Simulation summary

According to DFT-HSE06, a monoclinic Na2CN2(010) slab in C2/m (film 9.9 angstroms in thickness) has a computed minimum direct band gap of 3.897 eV.
At the DFT-HSE06 level, a monoclinic WCaBa2O6(010) slab in C2/m (film 8.8 angstroms in thickness) shows a computed minimum direct band gap of 3.678 eV. Measurements on bulk WCaBa2O6 (I4/m) find a band gap of 3.6 eV (powder, diffuse reflectance).
According to DFT-HSE06, a monoclinic Pb5S3Se2(100) slab in C2/m (film 12.2 angstroms in thickness) has a computed minimum direct band gap of 1.524 eV.
At the HISS+SOC level, a (10-10) film of NaSrBi (about 7 Å thick (on the ordered crystal's own axes)) shows a computed minimum direct band gap of 0.339 eV.
At the optB86b-vdW level, a cubic AgAt(110) slab in F-43m (film 7.0 angstroms in thickness) shows a computed minimum direct band gap of 1.416 eV.
According to HISS, orthorhombic InSbTe3 in Pnma has a computed minimum direct band gap of 1.329 eV and a directionally averaged hole effective mass (harmonic mean) of 0.417 m₀.
At the HSE06+D3 level, an atomically thin sheet of monoclinic PtSSe in Pm (2-layer stack) shows a computed minimum direct band gap of 1.686 eV.
According to HISS, the (001) surface of HfFe4Ge6 in I-42m (13.0 Å film) has a computed minimum direct band gap of 0.781 eV.